Calculated properties

| compound | space group | case | theory | remark | highest optical phonon frequency at Γ [cm-1] | expt. |
|---|---|---|---|---|---|---|
| monoclinic HfO7TiY2 | Cm | - | PBE | without LO-TO splitting | 815 | - |
| sinoite (N2OSi2) | - | - | LDA | without LO-TO splitting | 1051 | - |
| HfSiO4 | F-43m | - | PBEsol | without LO-TO splitting | 1071 | HfSiO4 (I41/amd): highest zone-centre phonon = 1018 cm⁻¹ (Raman spectroscopy) |
| Cd5SSe2Te2 | R3m | - | Stillinger-Weber (force field) | without LO-TO splitting | 345 | - |
| orthorhombic Ba3HfS9Sn2 | Cmmm | - | PET-OMat-S (machine-learned potential) | without LO-TO splitting | 388 | - |
| tetragonal O3W | P4/nmm | - | PET-OMAD-S (machine-learned potential) | without LO-TO splitting | 1023 | - |
| monoclinic Co2FePt | C2/m | - | EAM (force field) | without LO-TO splitting | 313 | - |
| zinc-blende GaAs | F-43m | +3% biaxial strain in the (001) plane | SCAN | without LO-TO splitting | 268 | unstrained GaAs (F-43m): highest zone-centre phonon = 269 cm⁻¹ (far-infrared ellipsometry) |
| hexagonal NbSTe | P-6m2 | on the lattice of TiSTe | rVV10 | without LO-TO splitting | 350 | - |
| tetragonal KLiTe | P4/nmm | +2% biaxial strain in the (001) plane | SevenNet-l3i5 (machine-learned potential) | without LO-TO splitting | 277 | - |
| orthorhombic ClITl2 | Amm2 | -4.5% uniaxial strain along [100], other dimensions held | PBEsol | without LO-TO splitting | 105 | - |
| half-Heusler HfNiSn | F-43m | - | PET-OMat-S (machine-learned potential) | without LO-TO splitting | 221 | - |
| orthorhombic Ba3HfO9Ti2 | Cmm2 | - | MACE-MPA-0 (machine-learned potential) | without LO-TO splitting | 745 | - |
| BaFCl | F-43m | at 4 GPa | PBE | without LO-TO splitting | 225 | - |
| rhombohedral AlO6RuSc2 | R3 | - | SevenNet-0 (machine-learned potential) | without LO-TO splitting | 612 | - |
| FeSi2 | P4/mmm | +1.5% uniaxial strain along [100] | rVV10 | doubtful: differences from other cells or methods may come from unequal k-meshes, smearings or other settings; without LO-TO splitting | 531 | - |